## NbWC2 (P4/mmm), (110) surface, 8.8 Å film
DFT-PBE results
work function Φ: 4.00 eV

## TiC, (001) film, about 13 Å thick, with Hf for the outermost Ti
DFT-PBE results
work function Φ: 4.02 eV

## sodium iron arsenide (NaFeAs) (No. 129), (100) surface plane, film 5.8 angstroms in thickness
DFT-r2SCAN results
remark: doubtful
work function Φ: 3.11 eV
measured: NaFeAs (P4/nmm): work function 2.45 eV (on the (001) face, by laser photoemission, on a cleaved crystal)

## PtPdSi2 (Pmn21), (100) surface, 3.5 Å film
DFT-PBE results
work function Φ: 4.84 eV

## lutetium nickel borocarbide (LuNi2B2C) (No. 139), (100) surface plane, film 8.7 angstroms in thickness
DFT-PBE results
work function Φ: 4.27 eV

## titanium monosulfide (TiS), thin (10-10)-oriented layer, film thickness ~8 Å
RPBE results
work function Φ: 3.75 eV

## half-Heusler MnPtSb, (110) surface plane, film 8.8 angstroms in thickness
r2SCAN+rVV10 results
work function Φ: 4.65 eV

## ReSTe (No. 216), (001) surface plane, film 10.0 angstroms in thickness
WC results
work function Φ: 4.67 eV

## Ag2Al5 (R-3m), (11-20) surface, 5.7 Å film
DFT-PBEsol results
work function Φ: 4.23 eV

## L11 NiCu (No. 166), (10-10) surface plane, film 5.8 angstroms in thickness
optB86b-vdW results
work function Φ: 4.93 eV

## C40 tungsten disilicide, (0001) surface plane, film 11.1 angstroms in thickness
DFT-PBEsol results
work function Φ: 4.41 eV
measured: WSi2 (I4/mmm): work function 4.7 eV (300 K)

## MnP-type NiSi (Pnma), (100) surface, 7.7 Å film
DFT-PBE results
work function Φ: 4.80 eV
measured: NiSi (Pnma): work function 4.84 eV (approximate value)

## HfSnSe4, sheet
DFT-PBE results
work function Φ: 5.76 eV

## Ta5As4 (No. 87), (110) surface plane, film 13.8 angstroms in thickness
DFT-PBE results
work function Φ: 3.99 eV

## NiPdSi2 (Pmn21), (100) surface, 8.5 Å film
DFT-PBEsol results
work function Φ: 4.80 eV

## MoRu (P-6m2), (11-20) surface, 8.3 Å film
DFT-r2SCAN results
work function Φ: 4.16 eV